rutile SnO2 [No. 136] (+1.6% [110] uniaxial strain) was studied in BEEF-vdW (remark: without LO-TO splitting), where its highest-frequency Γ mode without LO–TO splitting equals 690 cm-1. When unstrained SnO2 (rutile, P42/mnm) is measured, the highest zone-centre phonon is 782 cm⁻¹ (single crystal, B2g).
AlGaIn2Se4 [No. 5] was studied in PET-MAD-S 1.6 (machine-learned potential) (remark: without LO-TO splitting), where its highest-frequency Γ mode without LO–TO splitting equals 360 cm-1.
Within PBEsol, BAl2N3 [No. 9] (+1% biaxial strain parallel to (100)) (remark: without LO-TO splitting) is found to have a highest-frequency Γ mode without LO–TO splitting of 838 cm-1.
Within PBEsol, MnWF6 [R-3] (remark: without LO-TO splitting) is found to have a highest-frequency Γ mode without LO–TO splitting of 624 cm-1.
AlInO3 [No. 148] was studied in PBEsol (remark: without LO-TO splitting), where its highest-frequency Γ mode without LO–TO splitting equals 667 cm-1.
Within MACE-MPA-0 (machine-learned potential), ordered Ge0.3Si0.7 [No. 119] (remark: without LO-TO splitting) is found to have a highest-frequency Γ mode without LO–TO splitting of 419 cm-1. As measured, Ge0.3Si0.7 (alloy, Fd-3m) has a highest zone-centre phonon of 499 cm⁻¹ (film, Raman).
Al3NiW2 [No. 166] (-4.5% [0001] uniaxial strain) was studied in CHGNet 0.3.0 (machine-learned potential) (remark: without LO-TO splitting), where its highest-frequency Γ mode without LO–TO splitting equals 528 cm-1.
Zn2Cd3Se4Te [No. 8] (4 GPa) was studied in HSE06 (remark: without LO-TO splitting), where its highest-frequency Γ mode without LO–TO splitting equals 236 cm-1.
Ba4Zn2SbAsBi2 [Cm] was studied in PBEsol (remark: without LO-TO splitting), where its highest-frequency Γ mode without LO–TO splitting equals 205 cm-1.
Within r2SCAN, ZrBi2CaO6 [No. 146] (remark: without LO-TO splitting) is found to have a highest-frequency Γ mode without LO–TO splitting of 647 cm-1.
Sr2OS [No. 166] was studied in r2SCAN (remark: without LO-TO splitting), where its highest-frequency Γ mode without LO–TO splitting equals 328 cm-1.
c-BP (-3.6% [001] uniaxial strain) was studied in r2SCAN (remark: without LO-TO splitting), where its highest-frequency Γ mode without LO–TO splitting equals 839 cm-1. Experiment gives unstrained BP (zinc blende, F-43m) a highest zone-centre phonon of 794 cm⁻¹ (300 K, Raman scattering).